formula, symmetry, functional, result, expt.
rhombohedral cesium sodium lutetium chloride Cs₂NaLuCl₆, "R3̄m, rhombohedral", r2SCAN+rVV10, calculated band gap 5.93 eV, -
Na2SrMg(PO4)2, P21/c, r2SCAN, calculated least direct gap 6.06 eV, -
tetragonal W-Fe-Al compound W₂Fe₅Al₃, "I4/m, tetragonal", r2SCAN, energy of formation -0.10 eV per atom, -
Na2MgCo3O8, C2/m, r2SCAN+U, energy of formation -1.49 eV per atom, -
beta-AlH₃, -, r2SCAN, volume 11.4 Å³ per atom, "AlH3 (Pnnm): volume 9.52 Å³/atom (293 K, diffraction)"
orthorhombic potassium copper selenide KCuSe₄, "P2₁2₁2₁, orthorhombic", r2SCAN, volume 26.3 Å³ per atom, -
tetragonal potassium aluminum telluride KAlTe₂, "I4/mcm, tetragonal", PBE, density 3.97 g/cm³; energy above competing phases 9 meV/atom; cohesive energy 3.08 eV/atom, -
chalcopyrite TlCuSe₂, -, PBE, volume 26.7 Å³ per atom, volume 24.81 Å³/atom (diffraction)
cubic PH₄Cl, "F4̄3m, cubic", "a learned potential, harmonic, on a structure that the potential relaxed and DFT didn't", "lowest optical phonon at Γ (negative if imaginary) by a learned potential 158 cm⁻¹; highest phonon at Γ without the LO shift by a learned potential 2664 cm⁻¹; lowest phonon among the waves that double the cell (negative if imaginary) by a learned potential 32 cm⁻¹; most imaginary phonon (negative, or 0 if there is none) by a learned potential 0 cm⁻¹; top of the phonon spectrum by a learned potential 2668 cm⁻¹; mean phonon frequency by a learned potential 973 cm⁻¹", -
monoclinic rubidium gold sulfide RbAuS₃, "C2/c, monoclinic", r2SCAN+rVV10, calculated least direct gap 1.23 eV, -
monoclinic Cs₈Co₂Se₆I₃, "Cm, monoclinic", r2SCAN+rVV10, volume 40.4 Å³ per atom, -
trirutile-type Al₂TeO₆, -, r2SCAN, calculated band gap 3.06 eV, -
half-Heusler UNiSn, -, r2SCAN, energy of formation -0.37 eV per atom, -
hexagonal lithium scandium aluminum silicide LiSc₃Al₃Si₂, "P6̄2m, hexagonal", r2SCAN, bulk modulus 91 GPa, -
monoclinic sodium iron oxide Na₄FeO₃, "C2/m, monoclinic", r2SCAN, net moment 0.00 μB per atom, -
monoclinic Eu₂HF₃, "P2₁/m, monoclinic", "r2SCAN+U, with Eu²⁺ and U = 5 eV", band gap with the 4f electrons by r2SCAN+U 3.09 eV, -